First-principles data

We ran HSE06 on CsCuPTe₂Se [P2₁/c, no. 14] and found that its calculated minimum direct energy gap is 1.89 eV and its calculated electronic band gap Eg with SOC included is 1.57 eV.
We ran HSE06 on Cs₂Cd₃Te₄ [Ibam, no. 72] and found that its calculated minimum direct energy gap is 2.49 eV. When Cs2Cd3Te4 (Ibam) is measured, the band gap is 2.45 eV (single crystal, direct, undoped).
We ran HSE06 on MnPt₃O₈ [P2/m, no. 10] and found that its calculated minimum direct energy gap is 2.14 eV, its calculated electronic band gap Eg with SOC included is 2.15 eV, its density is 8.45 g/cm3 and its ΔE vs. competing phases is 33 meV/atom.
When thiogallate-type CdAl₂S₄ is calculated with HSE06, the calculated minimum direct energy gap is 4.07 eV. When it is measured, the band gap is 3.82 eV (single crystal, 295 K, transmittance and reflectance).
We ran HSE06 on CsAg₃Hg₂SnAs₄Se₁₂ [P1, no. 1] and found that its calculated minimum direct energy gap is 1.47 eV and its calculated electronic band gap Eg with SOC included is 1.44 eV.
We ran HSEsol on CsSn₃SiB₇N₇F₁₁ [P1, no. 1] and found that its calculated minimum direct energy gap is 5.23 eV, its calculated electronic band gap Eg with SOC included is 5.20 eV, its density is 3.29 g/cm3 and its ΔE vs. competing phases is 30 meV/atom.
We ran r2SCAN on CdZn3Te4 [I-42m] and found that its calculated minimum direct energy gap is 1.56 eV.
When Ac2CTe [R-3m] is calculated with r2SCAN, the calculated minimum direct energy gap is 0.08 eV.
We ran HSE06 on ZnAs [Pbca, no. 61] and found that its calculated minimum direct energy gap is 1.37 eV, its density is 5.91 g/cm3 and its ΔE vs. competing phases is 27 meV/atom.
We ran HSE06 on NaMg5CdInO8 [P1] and found that its calculated minimum direct energy gap is 4.44 eV.
We ran HSE06 on Heusler Ru₂TiSn [Fm-3m, no. 225] and found that its calculated minimum direct energy gap is 0.72 eV.
We ran HSE06 on CdBe₃Te₄ [Pmn2₁, no. 31] and found that its calculated minimum direct energy gap is 2.72 eV and its density is 5.38 g/cm3.
When Sb2S5 [P21] is calculated with HSE06, the calculated minimum direct energy gap is 2.07 eV.
When CsInSi7Te12 [P1] is calculated with HSE06, the calculated minimum direct energy gap is 2.56 eV, the calculated electronic band gap Eg with SOC included is 2.41 eV, the density is 3.20 g/cm3 and the ΔE vs. competing phases is 23 meV/atom.
When AgBiP2Se6 [P312] is calculated with r2SCAN, the calculated minimum direct energy gap is 1.51 eV. When AgBiP2Se6 (R-3) is measured, the smallest direct gap is 1.67 eV (at 20 K, by thermoreflectance, on a thin flake).
When Bi₂AsS₂ [C2/m, no. 12] is calculated with HSE06, the calculated minimum direct energy gap is 0.68 eV.
When SrCN₂ [Pnnm, no. 58] is calculated with r2SCANh, the calculated minimum direct energy gap is 5.13 eV, the calculated electronic band gap Eg with SOC included is 4.48 eV, the density is 3.15 g/cm3 and the ΔE vs. competing phases is -418 meV/atom.
We ran PBE0 on CsReO4 [R3] and found that its calculated minimum direct energy gap is 7.03 eV, its density is 4.43 g/cm3 and its ΔE vs. competing phases is 17 meV/atom. As measured, CsReO4 (orthorhombic H0_4, Pnma) has a density of 4.99 g/cm³.
When CdGa₂GeN₄ [I-42m, no. 121] is calculated with HSE06, the calculated minimum direct energy gap is 2.49 eV and the calculated electronic band gap Eg with SOC included is 2.48 eV.
We ran r2SCANh on Ba₃Nb₅O₁₄N [P4bm, no. 100] and found that its calculated minimum direct energy gap is 1.70 eV, its calculated electronic band gap Eg with SOC included is 1.69 eV, its density is 5.73 g/cm3 and its ΔE vs. competing phases is 43 meV/atom.
When Ge₂TeO₆ [P-31m, no. 162] is calculated with HSE06, the calculated minimum direct energy gap is 3.20 eV.
We ran r2SCAN+U on Tl₂PbVO₄ [Pnma, no. 62] and found that its calculated minimum direct energy gap is 1.23 eV and its calculated electronic band gap Eg with SOC included is 0.98 eV.
When orthorhombic Gd₂TiO₅ is calculated with HSE06, the calculated minimum direct energy gap is 5.25 eV and the calculated electronic band gap Eg with SOC included is 5.13 eV.
When K₃Na₂LiAsP₁₇ [P1, no. 1] is calculated with r2SCAN, the calculated minimum direct energy gap is 1.89 eV.